With MACE-MPA-0 (machine-learned potential), we obtain for Zn6N [P-31m] (remark: without LO-TO splitting) a maximum zone-center phonon frequency (no LO-TO splitting) of 307 cm^-1.
With DFT (r2SCAN), we obtain for Sc4PdCu2Ga [R-3m] (under biaxial strain of -0.5% in the (11-20) plane) a volume per atom of 17.6 Å3/atom.
Calculations on BaFe2SnO6 [P4/mmm] with DFT (PBEsol) (remark: doubtful) yield a density of electronic states g(E) within roughly 0.2 eV on either side of the Fermi level of 0.404 states/eV per atom.
Calculations on ZrCo5 [Cmmm] with DFT (PBEsol) yield a theoretical density of 9.012 g/cm^3, a mean distance to the closest neighbouring atom of 2.429 angstrom, a lattice constant a of 3.602 angstrom, a b of 10.95 angstrom, a lattice constant c of 3.607 angstrom and a minimum pair distance r_min around Co sites of 2.367 angstrom.
Calculations on Pd4CuGa [C2/m] with PET-OMAD-S (machine-learned potential) yield a Hill-averaged shear modulus GH of 54.63 GPa, a Young's modulus (Voigt–Reuss–Hill average) of 148.3 GPa, a Poisson's ratio (Voigt–Reuss–Hill average) of 0.358, a longitudinal sound speed in the polycrystalline material of 4.698 km/s, an isotropic aggregate VS of 2.210 km/s and a Debye temperature from elastic wave velocities of 308.5 K.
With DFT (r2SCAN), we obtain for FeCoSi [Pnma] (at 2.5 GPa) a net spin moment of 1.11 Bohr magnetons per atom.
With DFT (r2SCAN), we obtain for Ba5Bi2OSe [P4/mmm] (lattice fixed to that of Ba5Bi2OTe) a compression modulus of 30 GPa.
Calculations on Ba2SrY3Ag3Ga3 [Imm2] with hybrid DFT (HSE06) yield a density of electronic states g(E) within roughly 0.4 eV on either side of the Fermi level of 0.580 states/eV per atom.
Calculations on Pb3SeTe2 [Immm] with DFT (r2SCAN) yield a calculated Eg^dir of 0.854 eV.
With HISS, we obtain for PbSnO3 [Fd-3m] a calculated band gap Eg of 0.00 eV. In the lab, it shows a band gap of 2.8 eV (powder, UV-vis diffuse reflectance).
Calculations on Na2TiWN4 [I-4] with hybrid DFT (HSE06) yield a calculated Eg^dir of 3.549 eV, a Hill-averaged shear modulus GH of 39.58 GPa, a Young's modulus (Voigt–Reuss–Hill average) of 100.7 GPa, a stiffness matrix element C11 of 132.0 GPa, a stiffness matrix element C12 of 33.31 GPa and a stiffness matrix element C13 of 58.25 GPa.
With hybrid DFT (HSE06), we obtain for Ba3Mg2Cu2As4 [P-3m1] (uniaxial strain ε = -1% along [11-20]) a lattice constant a of 4.419 angstrom, a lattice constant c of 16.91 angstrom, a theoretical density of 5.187 g/cm^3, a mean distance to the closest neighbouring atom of 2.804 angstrom, a shortest Mg–X distance (X in the first shell) of 2.666 angstrom and a first-shell Mg bond distance (max.) of 2.714 angstrom.
Calculations on Cu2CdSnSeTe3 [Aem2] with DFT (r2SCAN) yield a theoretical density of 5.912 g/cm^3, a mean distance to the closest neighbouring atom of 2.562 angstrom, a lattice constant a of 8.705 angstrom, a b of 8.719 angstrom and a lattice constant c of 12.14 angstrom.
With DFT (PBEsol), we obtain for AlAgF6 [R-3] (remark: doubtful: the average over energy may be far from the value at the Fermi level itself, and can even change the other way) a density of electronic states g(E) within roughly 0.2 eV on either side of the Fermi level of 1.314 states/eV per atom.
Calculations on Cs2SrZn2S4 [C2/m] with PET-MAD-S 1.6 (machine-learned potential) yield a ΔEf of -1.51 eV/atom.
With DFT (PBEsol), we obtain for MgHg5Te6 [P3m1] a volume per atom of 34.5 Å3/atom.